Computed values

r2SCAN meta-GGA predicts that Ir1 O4 V1 (No. 18) has a largest atom-resolved magnetic moment of 0.84 μ_B and a magnetization of 0.00 T.
r2SCAN meta-GGA gives double perovskite La₂MgIrO₆ a largest atom-resolved magnetic moment of 0.45 μ_B. Experiment gives La2MgIrO6 (P21/c) an ordered moment of 0.6 μB (for Ir, new refinement of earlier neutron powder data).
r2SCAN meta-GGA predicts that Ca1 O11 V5 (No. 2) has a largest atom-resolved magnetic moment of 1.29 μ_B, a magnetization of 0.00 T and a ferromagnetic stabilization energy relative to the lowest competing magnetic order of -31 meV per magnetic atom.
r2SCAN+rVV10 gives orthorhombic BaVS₃ (No. 36) (remark: the magnetic order is undecided) a largest atom-resolved magnetic moment of 0.91 μ_B, a magnetization of 0.10 T and a ferromagnetic stabilization energy relative to the lowest competing magnetic order of 0.0 meV per magnetic atom.
r2SCAN meta-GGA gives B2 Co2 Ir5 Lu3 (No. 8) a largest atom-resolved magnetic moment of 2.05 μ_B, a magnetization of 0.24 T, a magnitude of the spin polarization at the Fermi level of 45 % and a ferromagnetic stabilization energy relative to the lowest competing magnetic order of 11 meV per magnetic atom.
r2SCAN+U predicts that Fe9 Li10 O19 (No. 2) has a largest atom-resolved magnetic moment of 3.94 μ_B, a magnetization of 0.00 T and a ferromagnetic stabilization energy relative to the lowest competing magnetic order of -122 meV per magnetic atom.
r2SCAN+U gives Fe3 O12 V5 (No. 1) a largest atom-resolved magnetic moment of 3.85 μ_B, a magnetization of 0.00 T and a ferromagnetic stabilization energy relative to the lowest competing magnetic order of -141 meV per magnetic atom.
r2SCAN meta-GGA gives K7CuF9 (R3m) a largest atom-resolved magnetic moment of 0.72 μ_B, a magnetization of 0.00 T and a ferromagnetic stabilization energy relative to the lowest competing magnetic order of -6 meV per magnetic atom.
r2SCAN meta-GGA predicts that Ca3 Mn1 S4 (No. 65) has a largest atom-resolved magnetic moment of 4.50 μ_B, a magnetization of 0.00 T and a ferromagnetic stabilization energy relative to the lowest competing magnetic order of -2 meV per magnetic atom.
r2SCAN meta-GGA predicts that O3 Tc1 (No. 191) (remark: the magnetic order is undecided) has a largest atom-resolved magnetic moment of 0.22 μ_B, a magnetization of 0.10 T, a magnitude of the spin polarization at the Fermi level of 71 % and a ferromagnetic stabilization energy relative to the lowest competing magnetic order of 3 meV per magnetic atom.
HSE06 hybrid DFT gives C1 Mn1 N2 (No. 43) a largest atom-resolved magnetic moment of 4.07 μ_B, a magnetization of 0.00 T and a ferromagnetic stabilization energy relative to the lowest competing magnetic order of -72 meV per magnetic atom.
r2SCAN meta-GGA gives Ca1 Cr1 O4 Si1 (No. 15) a largest atom-resolved magnetic moment of 3.00 μ_B, a magnetization of 0.00 T and a ferromagnetic stabilization energy relative to the lowest competing magnetic order of -19 meV per magnetic atom.
r2SCAN meta-GGA predicts that Cu1 Fe2 K1 Se4 (No. 13) has a largest atom-resolved magnetic moment of 3.30 μ_B, a magnetization of 0.00 T and a ferromagnetic stabilization energy relative to the lowest competing magnetic order of -377.2 meV per magnetic atom.
DFT (PBE) predicts that Cl6 Mo1 Rb1 V1 (No. 156) has a largest atom-resolved magnetic moment of 2.02 μ_B and a magnetization of 0.00 T.
r2SCAN+U predicts that K1 Mn1 O4 V1 (No. 82) has a largest atom-resolved magnetic moment of 3.99 μ_B, a magnetization of 0.00 T and a ferromagnetic stabilization energy relative to the lowest competing magnetic order of -5.4 meV per magnetic atom.
r2SCAN+U predicts that Li5Fe4O9 (P1) has a largest atom-resolved magnetic moment of 3.69 μ_B, a magnetization of 0.00 T and a ferromagnetic stabilization energy relative to the lowest competing magnetic order of -215 meV per magnetic atom.
r2SCAN meta-GGA predicts that Co1 N2 W1 (No. 194) has a largest atom-resolved magnetic moment of 2.46 μ_B and a ferromagnetic stabilization energy relative to the lowest competing magnetic order of -9 meV per magnetic atom.
HSE06 hybrid DFT predicts that As1 Co1 Cr1 O5 (No. 15) has a largest atom-resolved magnetic moment of 2.64 μ_B, a magnetization of 0.00 T and a ferromagnetic stabilization energy relative to the lowest competing magnetic order of -11 meV per magnetic atom.
r2SCAN meta-GGA predicts that Co1 O5 P1 V1 (No. 15) has a largest atom-resolved magnetic moment of 2.56 μ_B, a magnetization of 0.13 T and a ferromagnetic stabilization energy relative to the lowest competing magnetic order of -28 meV per magnetic atom.
r2SCAN meta-GGA gives Cs1 Fe1 O3 (No. 57) (remark: the magnetic order is undecided) a largest atom-resolved magnetic moment of 2.06 μ_B, a magnetization of 0.00 T and a ferromagnetic stabilization energy relative to the lowest competing magnetic order of -1 meV per magnetic atom.
r2SCAN+rVV10 predicts that Cl4 O3 U2 (No. 12) has a largest atom-resolved magnetic moment of 0.90 μ_B, a magnetization of 0.00 T and a ferromagnetic stabilization energy relative to the lowest competing magnetic order of -11 meV per magnetic atom.
r2SCAN meta-GGA gives As1 Pt1 Ti1 (No. 62) a largest atom-resolved magnetic moment of 0.77 μ_B, a magnetization of 0.23 T, a magnitude of the spin polarization at the Fermi level of 59 % and a ferromagnetic stabilization energy relative to the lowest competing magnetic order of 4 meV per magnetic atom.
r2SCAN+U predicts that Co1 I1 K1 O6 (No. 15) (remark: the magnetic order is undecided) has a largest atom-resolved magnetic moment of 0.93 μ_B, a magnetization of 0.09 T and a ferromagnetic stabilization energy relative to the lowest competing magnetic order of 0.0 meV per magnetic atom.
r2SCAN+U gives Cr1 F6 Li1 (No. 148) (remark: the magnetic order is undecided) a largest atom-resolved magnetic moment of 0.87 μ_B, a magnetization of 0.13 T and a ferromagnetic stabilization energy relative to the lowest competing magnetic order of 1 meV per magnetic atom.
r2SCAN meta-GGA gives Be3 Ir1 Mn2 (No. 194) a largest atom-resolved magnetic moment of 3.60 μ_B, a magnetization of 0.00 T, a magnitude of the spin polarization at the Fermi level of 0.0 % and a ferromagnetic stabilization energy relative to the lowest competing magnetic order of -253.1 meV per magnetic atom.
r2SCAN+U predicts that Cs2 Ni2 O9 Te3 (No. 160) has a largest atom-resolved magnetic moment of 1.71 μ_B, a magnetization of 0.00 T and a ferromagnetic stabilization energy relative to the lowest competing magnetic order of -4 meV per magnetic atom.
r2SCAN+U gives F6 Na1 V2 (No. 125) (remark: the magnetic order is undecided) a largest atom-resolved magnetic moment of 1.88 μ_B, a magnetization of 0.49 T, a magnitude of the spin polarization at the Fermi level of 100 % and a ferromagnetic stabilization energy relative to the lowest competing magnetic order of 1 meV per magnetic atom.
r2SCAN+U+rVV10 predicts that Br2 Cl7 Fe2 Tl3 (No. 8) has a largest atom-resolved magnetic moment of 3.94 μ_B, a magnetization of 0.00 T and a ferromagnetic stabilization energy relative to the lowest competing magnetic order of -19.6 meV per magnetic atom.
r2SCAN+U predicts that Co1 O2 (No. 58) has a largest atom-resolved magnetic moment of 0.36 μ_B, a magnetization of 0.47 T, a magnitude of the spin polarization at the Fermi level of 100 % and a ferromagnetic stabilization energy relative to the lowest competing magnetic order of 27 meV per magnetic atom.
r2SCAN+rVV10 predicts that Br6 Ni2 Y1 (No. 162) (remark: the magnetic order is undecided) has a largest atom-resolved magnetic moment of 1.28 μ_B, a magnetization of 0.15 T, a magnitude of the spin polarization at the Fermi level of 100 % and a ferromagnetic stabilization energy relative to the lowest competing magnetic order of 3 meV per magnetic atom.
r2SCAN meta-GGA gives Ti3In (Pm-3n) a largest atom-resolved magnetic moment of 0.63 μ_B, a magnetization of 0.00 T, a magnitude of the spin polarization at the Fermi level of 0.0 % and a ferromagnetic stabilization energy relative to the lowest competing magnetic order of -4 meV per magnetic atom.
r2SCAN meta-GGA predicts that KCr3S5 (C2/m) has a largest atom-resolved magnetic moment of 2.80 μ_B, a magnetization of 0.00 T and a ferromagnetic stabilization energy relative to the lowest competing magnetic order of -42.9 meV per magnetic atom.